Crystal & Space group & Case & Method & Remark & Result & experimental value \\
\hline
tetragonal CaFeNiAs$_{2}$ & I$\bar{4}$m2, tetragonal & - & DFT-LDA & not the ground state & magnetization M 0.32 μ_B/atom & CaFeNiAs2 (alloy, I4/mmm): saturation moment per atom 0.04 μB (1.8 K, SQUID magnetization isotherm) \\
tetragonal Ni$_{4}$PdAl$_{3}$ & P4/mmm, tetragonal & - & r²SCAN & - & N(E) within ~0.4 eV of E$_{F}$ 0.407 states/eV per atom & - \\
pyrite-type GeN2 & Pa-3 & (110) surface, 5.0 Å film & r²SCAN & - & E$_{vac}$ − E$_{F}$ 5.16 eV & - \\
orthorhombic Pb$_{7}$HgTe$_{8}$ & Pmmm, orthorhombic & neutral Pb vacancy (site 4 of 4), 32-atom cell, from the pure elements & DFT-LDA & doubtful: it includes the strain energy of another functional's geometry & E$_{f}$ 2.20 eV & - \\
monoclinic Na$_{2}$ScSbTe$_{4}$ & P2/m, monoclinic & neutral Na vacancy (site 1 of 2), 32-atom cell & SCAN+rVV10 & - & theoretical widest band gap in the vicinity of the Fermi level 1.035 eV; theoretical E$_{gap}$ (HOMO-LUMO) 0.000 eV & - \\
ScTi2PtN & I4/mcm & (100) surface, 5.7 Å film & HISS & - & theoretical bandgap 0.00 eV & - \\
tetragonal Ti$_{3}$W$_{2}$Zn & P4/mmm, tetragonal & (110) face, 4.5 Å film & HSEsol & - & N(E) within ~0.2 eV of E$_{F}$ 0.946 states/eV per atom & - \\
orthorhombic MgZn$_{3}$Si$_{2}$O$_{8}$ & Imm2, orthorhombic & Au incorporated on the Mg sublattice, 1 in 4 & r2SCAN+D3(BJ) & - & total magnetization of the cell 1 μ_B; maximum atom-resolved spin moment 0.311 μ_B & - \\
rhombohedral SrCa$_{2}$Zn$_{2}$Ga$_{2}$ & R$\bar{3}$m, rhombohedral & - & r²SCAN & - & a 4.525 angstrom; unit-cell parameter c 30.28 angstrom; density 4.063 g/cm3; mean NN distance 2.844 angstrom; minimum interatomic distance 2.614 angstrom & - \\
hexagonal yttrium disilicide (YSi$_{2}$) & P6/mmm, hexagonal & Ti incorporated on the Si sublattice, 1 in 24 & r²SCAN & doubtful & substitution energy 0.12 eV & - \\
tetragonal ZrNbNi$_{2}$Ge$_{4}$ & P4mm, tetragonal & - & r²SCAN & - & volume 15.5 Å3/atom & - \\
orthorhombic KLiCu$_{2}$Br$_{4}$ & I222, orthorhombic & (001) face, 4.2 Å film & HSE & - & mean NN distance 2.458 angstrom; separation of the film's two opposite outermost atomic planes 2.721 angstrom; minimum interatomic distance 2.281 angstrom & - \\
monoclinic Zr$_{3}$Cr$_{2}$N$_{5}$ & C2/m, monoclinic & neutral Zr vacancy (site 1 of 2), 30-atom cell & PBEsol+DMFT & - & largest screened d-shell local moment in the paramagnetic phase 2.583 μ_B; largest equal-time local magnetic moment of any d shell 2.878 μ_B & - \\
tetragonal VPd$_{2}$Ag & P4/mmm, tetragonal & - & HSE & - & theoretical bandgap 0.00 eV & - \\
tetragonal Co$_{2}$NiAl$_{5}$ & I4mm, tetragonal & (100) face, 5.9 Å film & HSE12 & doubtful: it includes the strain energy of another functional's geometry & γ$_{surf}$ 1.54 J m-2 & - \\
orthorhombic cadmium selenide (CdSe) & Pmmn, orthorhombic & S incorporated on the Se sublattice (site 1 of 2), 1 in 12 & r2SCAN+rVV10 & - & substitution energy -0.23 eV & - \\
Pd3Ni3GeSi5 & P4mm & neutral Ge vacancy, 48-atom cell & r²SCAN & - & N(E) within ~0.4 eV of E$_{F}$ 0.251 states/eV per atom & - \\
monoclinic CsKO & C2/m, monoclinic & (001) face, 13.5 Å film & r²SCAN & - & ionization potential 1.78 eV & - \\
MgCr6P4 & P-6m2 & neutral P vacancy (9-fold site), 33-atom cell & GGA-PBEsol & - & mean radial shift ⟨Δr⟩ of the defect's first neighbours (negative if inward) -0.194 angstrom; maximum displacement of a host atom from its unrelaxed position 0.292 angstrom & - \\
orthorhombic SrInSn$_{4}$ & Immm, orthorhombic & (010) face, 14.0 Å film & rVV10 & - & N(E) within ~0.2 eV of E$_{F}$ 0.473 states/eV per atom & - \\
orthorhombic BaMg$_{5}$Pt$_{2}$ & Immm, orthorhombic & (010) face, 8.2 Å film & r²SCAN & - & E$_{vac}$ − E$_{F}$ 3.24 eV & - \\
CdZn3S2Te2 & P3m1 & neutral Zn vacancy (next to 4 Te), 32-atom cell, from the pure elements & r2SCAN+SOC & doubtful & E$_{f}$ 2.06 eV & - \\
La2AuCu & Pmn21 & (100) surface, 9.3 Å film & HSE & doubtful & N(E) within ~0.2 eV of E$_{F}$ 0.809 states/eV per atom & - \\
tetragonal Ti$_{2}$VIr$_{2}$CoAl$_{2}$ & P$\bar{4}$m2, tetragonal & Ge incorporated on the Al sublattice, 1 in 8 & r²SCAN & - & N(E) within ~0.4 eV of E$_{F}$ 0.227 states/eV per atom; spin polarization near E$_{F}$ 34.33 %; total magnetization of the cell 16.98 μ_B; maximum atom-resolved spin moment 2.270 μ_B & - \\
monoclinic Ta$_{2}$Nb$_{5}$ & C2/m, monoclinic & Ti incorporated on the Nb sublattice (next to 9 Nb and 5 Ta), 1 in 20 & r²SCAN & - & N(E) within ~0.4 eV of E$_{F}$ 1.307 states/eV per atom & - \\
Sc$_{3}$Sb$_{2}$Te & - & (010) slab, about 12 Å thick ({110} on the underlying cubic axes), with Bi for the outermost Sb & GGA-PBEsol & - & E$_{vac}$ − E$_{F}$ 4.02 eV & - \\
tetragonal copper germanide (Cu$_{3}$Ge) & I4/mmm, tetragonal & (100) face, 7.3 Å film & HSE & - & N(E) within ~0.2 eV of E$_{F}$ 0.236 states/eV per atom & - \\
KNaTiF6 & P312 & neutral Cu interstitial, 27-atom cell & HSE & - & theoretical widest band gap in the vicinity of the Fermi level 2.398 eV; theoretical E$_{gap}$ (HOMO-LUMO) 0.070 eV; total magnetization of the cell 1 μ_B; maximum atom-resolved spin moment 0.393 μ_B & - \\
orthorhombic In$_{3}$LaY$_{2}$Ga$_{3}$ & Amm2, orthorhombic & - & WC & doubtful: it includes the strain energy of another functional's geometry & formation energy -0.56 eV per atom & - \\
cubic HfRhCuZn & F$\bar{4}$3m, cubic & Ti incorporated on the Hf sublattice, 1 in 8 & GGA-PBEsol & - & substitution energy 0.09 eV & - \\
orthorhombic NbAu$_{2}$ & Cmcm, orthorhombic & - & SOGGA & doubtful: it includes the strain energy of another functional's geometry & formation energy -0.13 eV per atom & - \\
orthorhombic Ba$_{2}$CuZn$_{3}$Sn$_{4}$ & C222, orthorhombic & Al incorporated on the Sn sublattice (site 1 of 3), 1 in 12 & BEEF-vdW & doubtful: it includes the strain energy of another functional's geometry & substitution energy 0.35 eV & - \\